We ran PET-OMAD-S (machine-learned potential) on B substituting for C (site 4 of 5) in SnSi4C5 [R3m] (1 in 15) and found that its substitution energy is 1.50 eV.
When Sn on the Al site (Sn_Al) in fluorite-type platinum dialuminide (on 1 of 16 sublattice sites) is calculated with GGA-PBE (remark: doubtful: it includes the strain energy of another functional's geometry), the substitution energy is 0.91 eV.
When Bi on the Hg site (Bi_Hg) in HgCdSSe [R3m] ((0001) biaxial strain ε∥ = -3% (ordered-cell indexing), 1 of 7 sublattice sites) is calculated with GGA-PBEsol, the lattice constant a is 4.110 Å, the lattice constant c is 21.80 Å, the mean distance from the doped site to its 4 nearest neighbours is 2.724 Å and the change in volume per atom is 2.333 %.
When the (110) surface of Ta2NbRu3 [P4/mmm] (4.3 Å film) is calculated with SevenNet-l3i5 (machine-learned potential), the surface energy is 1.75 J/m².
We ran GGA-PBEsol on substitutional In (In_Tl) in Tl (thallium metal) [P6_3/mmc] (on 1 of 36 sublattice sites) and found that its substitution energy is 0.06 eV.
We ran GGA-PBE on the (10-11) facet of CoFe4 [R-3m] (6.2 Å slab) (remark: doubtful: it includes the strain energy of another functional's geometry) and found that its surface energy is 3.57 J/m².
When a neutral Cu-on-In antisite (Cu_In) in InCu2Ag3 [P-6m2] (24-site supercell) is calculated with GGA-PBE, the mean outward shift of the defect site's first shell of neighbours is -0.079 Å and the largest shift of a host atom is 0.186 Å.
In experiments on BaZrS3 (Pnma), a = 7.06, b = 9.981, c = 7.025 Å (on the paper's own axes). We ran GGA-PBEsol on perovskite barium zirconium sulfide and found that its lattice constant a is 7.082 Å, its lattice constant b is 9.935 Å, its lattice constant c is 6.949 Å, its density is 4.412 g/cm³, its mean distance to the nearest neighbour is 2.648 Å and its shortest distance between two atoms is 2.523 Å.